According to r2SCAN, Fe5Co3 (Im-3m) has a second-largest principal plasma energy ħω_p as a fraction of the largest of 1, a flat-surface solar absorptance of 38 %, a visible light transmittance of a film 10 nm thick of 24 %, a LSPR quality factor −ε′/ε″ (λ = 633 nm) of 0.03, a reflectance R at λ = 633 nm of 53 % and a variation of reflectance R with polarisation at 633 nm of 0 points.

According to r2SCAN, tetragonal Ag2BeSnTe4 (I-42m, no. 121) (remark: without scattering by electrons) has a lattice thermal conductivity along the a axis at 300 K from the Boltzmann transport equation with r2SCAN of 2.38 W/(m K), a lattice thermal conductivity along the b axis at 300 K (BTE, r2SCAN) of 2.38 W/(m K), a lattice thermal conductivity κL in the c direction at 300 K from the phonon BTE with the r2SCAN functional of 1.73 W/(m K), a r2SCAN-BTE orientationally averaged lattice thermal conductivity at 300 K in the isotopically pure limit of 2.18 W/(m K) and a maximum directional lattice thermal conductivity at 300 K from the Boltzmann transport equation with r2SCAN of 2.38 W/(m K).

At the r2SCAN+rVV10 level, orthorhombic MgNiGe (Pnma, no. 62) shows a calculated band gap Eg of 0.00 eV.

In experiments on MnNiSb (F-43m), the ordered moment is 3.79 μB (for Mn, 15 K, polarized neutron scattering) and the saturation magnetisation is 0.929 T (C1b). According to r2SCAN, C1b MnNiSb has a site magnetic moment (max.) of 3.89 μ_B, a Js of 0.93 T, a magnitude of the spin polarization at the Fermi level of 55 % and an energy by which FM order is favored over the best competing order of 161 meV per magnetic atom.

According to r2SCAN, the orthorhombic Ta3NbC4(201) surface (Cmmm, no. 65) has a work function Φ of 3.57 eV.

At the r2SCAN level, monoclinic Pb3CdNb2O9 (Cm, no. 8) shows a ΔEf of -2.08 eV per atom.

According to anisotropic Eliashberg theory in r2SCAN, rhombohedral Ca2Pd3 (R-3m, no. 166) (spin-orbit: if heavy) has an anisotropic Eliashberg Tc (r2SCAN, with any spin-orbit correction) of 0.0 K.

At the PBEsol level, tetragonal Ti2Si (I4/mmm, no. 139) shows a ΔEf of -0.41 eV per atom.

According to an optimally tuned hybrid with spin-orbit coupling, monoclinic YMo2SbO9 (C2/c, no. 15) has a calculated band gap Eg of 4.94 eV.

According to Meep, on r2SCAN with the gap of HSE06, CdInAsS (R3m) has a wire grid polariser extinction ratio (ER) at 193 nm of 25.0 dB and a transmittance of the wire-grid polarizer at 193 nm of 29 %.

According to r2SCAN+rVV10, orthorhombic PrPd2Sn4 (Cmcm, no. 63) has a ρ_calc of 8.69 g/cm3, a decomposition energy (negative if stable) of -8 meV per atom and a Fermi-level density of states of 0.37 per eV per atom.

At the r2SCAN level, Dy2CoGa6 (Fm-3m) (remark: 4f moments left out) shows a net magnetization of 0.00 Bohr magnetons per atom.

According to PBEsol, cubic Ti6AuIn (Pm-3, no. 200) has a calculated band gap Eg of 0.00 eV.

At the r2SCAN level, the orthorhombic Sc2Ni4Ga3(150) surface (Cmce, no. 64) (NSP calculation) shows a surface energy σ of 1.64 J/m².

According to r2SCAN+rVV10, half-Heusler VRuSb has a ρ_calc of 8.46 g/cm3, a decomposition energy (negative if stable) of 29 meV per atom and an atomization energy per atom of 5.11 eV per atom.

According to isotropic Eliashberg theory in r2SCAN, orthorhombic HfZr7 (Immm, no. 71) has a Tc (isotropic Migdal–Eliashberg) of 8.9 K.

According to r2SCAN, β-LiAl (Fd-3m, no. 227) has an incompressibility of 50 GPa.

According to r2SCAN, the cubic Y4MgCo(211) surface (F-43m, no. 216) has a surface energy σ of 1.09 J/m².

According to r2SCAN+U, MnSn2O6 (P42/mnm) has a net magnetization of 0.33 Bohr magnetons per atom.

According to HSE06, cubic ZnBe3Te4 (P-43m, no. 215) has a calculated minimum direct band gap of 2.70 eV.

At the r2SCAN+rVV10 level, the monoclinic PrGaTe2(012) surface (P21/m, no. 11) shows a surface energy σ of 0.61 J/m².

According to r2SCAN, tetragonal Zr3Si2 (P4/mbm, no. 127) has an inverse absorption coefficient α⁻¹ at 30.4 nm from time-dependent density functional theory of 9.0 nm, an inverse absorption coefficient α⁻¹ at 58.4 nm from time-dependent density functional theory of 77.7 nm, a R(30.4 nm) from TDDFT of 2.86 % and a R(58.4 nm) from TDDFT of 4.8 %.

According to HSE06, Bi3InS6 (P21/m) has a calculated minimum direct band gap of 1.81 eV.

At the HSE06 level, orthorhombic Ca2Al2O5 (Ima2, no. 46) (temperature: 300) shows a maximum directional lattice thermal conductivity κ_lat at T = 300 K (BTE with HSE06 force constants) of 5.62 W/(m K), an orientation-averaged phonon thermal conductivity at 300 K excluding phonon-isotope scattering (BTE with the HSE06 hybrid functional) of 4.93 W/(m K), a 4ph share of the total scattering rate of heat-carrying phonons at 300 K (HSE06 phonon BTE) of 14.6 %, a mean free path above which phonons carry half of the heat at 300 K (Boltzmann transport, HSE06) of 27.4 nm, a lattice contribution to the a-axis thermal conductivity at 300 K (HSE06 + BTE) of 4.26 W/(m K) and a lattice thermal conductivity along the b axis at 300 K from the Boltzmann transport equation with HSE06 of 4.89 W/(m K).

At the r2SCAN level, RaAl2O4 (P6322) shows a net magnetization of 0.00 Bohr magnetons per atom.

According to r2SCAN, BiMnO3 (Pnma) has a spectral bandwidth of optical hyperbolicity of 0.00 eV, a metric chroma (C*) of 8, a color coordinate L* of 48.3, a colour coordinate a* of -1, a yellowness (b*) of -8 and a minimum principal-axis plasma energy ħω_p,min of 2.58 eV.

At the HSE06 level, Be2TeS (I-42d) shows a mean atomic volume of 17.9 Å^3/atom.

According to r2SCAN, the (201) surface of Cd2Ge2AsP3 (C2) has a surface energy σ of 0.74 J/m².

Experimentally, Mg3Sb2 (P-3m1) has a formation enthalpy of -68 kcal/mol, or -0.59 eV/atom. According to r2SCAN+rVV10, trigonal Mg3Sb2 (P-3m1, no. 164) has a ΔEf of -0.49 eV per atom.

At the r2SCAN+rVV10 level, orthorhombic Zn4TeSe3 (Pmn21, no. 31) shows a shear modulus G of 28 GPa and a Young's modulus (Y) of 73 GPa.

According to r2SCAN, from the optical spectrum, monoclinic Y5Ge2O12 (C2/m, no. 12) has a Drude plasma frequency of 0.93 eV.

At the r2SCAN, of the electrons alone, at long wavelengths level, AgInSeS (I212121) shows an optical birefringence of 0.016 and a refractive index of 2.717.